formula; space group; system; method; remark; result; measured
C3Si2W; No. 156; boron replacing carbon (next to 4 Si), 1 of 12 replaced; r2SCAN; -; DOS within ~0.4 eV of E_F 0.260 states/eV per atom; -
Fe4Pd5; I4/mmm; -; GAM; -; magnetic moment 1.5 Bohr magnetons per atom; -
Au3S3SeTa; No. 160; -; HSE06; -; formation energy from the elements -0.4 eV per atom; -
AgHfZr; No. 107; -; HSE06; -; calculated energy gap 0.0 eV; -
β-Si2W; -; aluminum replacing tungsten, 1 of 9 replaced; PBEsol; -; calculated gap between the highest occupied and lowest unoccupied levels 0.000 eV; -
LuScO3; Pnma; (001) surface, 10.6 Å film; HSE06; -; ionization potential (IP) 6.7 eV; -
GeS; -; nanosheet; PBEsol; doubtful; ionization potential (IP) 6.5 eV; -
Cu4MgTi; No. 216; neutral copper vacancy, 24-atom supercell; r2SCAN; -; DOS within ~0.4 eV of E_F 0.656 states/eV per atom; -
Nb3VMo2Si4; Amm2; -; r2SCAN; -; "DOS within ~0.4 eV of E_F 0.625 states/eV per atom; ΔE_mix vs. P4/mbm Nb2MoSi2 and P4/mbm V2MoSi2 14.05 meV per atom"; -
PdPtSTe3; No. 156; nanosheet, 1 layer thick; rev-vdW-DF2; -; cleavage energy 0.9 J/m2; -
CaIn5Pt; No. 123; silver replacing indium (11-fold site), 1 of 20 replaced; rev-vdW-DF2; doubtful: it includes the strain energy of another functional's geometry; substitution energy 0.2 eV; -
CaNi2Zn3; No. 191; -; r2SCAN; -; "lattice parameter a 8.943 angstrom; c-axis lattice parameter 4.001 angstrom"; a = 8.981, c = 4.066 Å (single crystal, 298 K, single-crystal X-ray diffraction)
AgFe2Pd6; No. 12; (1 0 0) surface, t_film = 8.1 Å; HSE06; -; "DOS within ~0.2 eV of E_F 0.298 states/eV per atom; spin polarisation of the electronic states near the Fermi level -22.29 %; max. atomic spin moment m_s 3.697 Bohr magnetons"; -
Al3Cu2Rh; No. 164; (11-20) surface, t_film = 4.2 Å; HSE06; doubtful; DOS within ~0.2 eV of E_F 0.300 states/eV per atom; -
γ2-Al8Mn5; -; palladium replacing manganese (next to 6 Al and 6 Mn), 1 of 10 replaced; r2SCAN; -; substitution energy -1.1 eV; -
Cl4HNa5; No. 139; (1 0 0) surface, t_film = 7.8 Å; r2SCAN; -; E_vac − E_CBM 1.4 eV; -